Calculated properties

Co$_2$N (Pnnm) by r²SCAN -> average volume per atom 9 Å³ per atom; vs lab value: volume 9.52 Å³/atom (diffraction)
AgGaSeS (Cc) by r²SCAN -> average volume per atom 23 Å³ per atom
α-Dy$_2$S$_3$ by r²SCAN -> average volume per atom 21 Å³ per atom; vs lab value: volume 21.38 Å³/atom (diffraction)
ordered Hg$_{0.5}$Zn$_{0.5}$Se (Pmn2$_1$) by r2SCAN+rVV10 -> average volume per atom 25 Å³ per atom
Na3NpO4 (Fmmm) by r²SCAN -> average volume per atom 13 Å³ per atom; vs lab value: volume 13.41 Å³/atom (298 K, diffraction)
weissbergite (TlSbS$_2$) by r2SCAN+rVV10 -> average volume per atom 27 Å³ per atom; vs lab value: volume 26.66 Å³/atom (diffraction)
MgZnFe$_4$O$_8$ (R3m) by r2SCAN+U -> average volume per atom 11 Å³ per atom
Tl$_3$Ge$_2$Br$_7$ (I4/mmm) by r2SCAN+rVV10 -> average volume per atom 33 Å³ per atom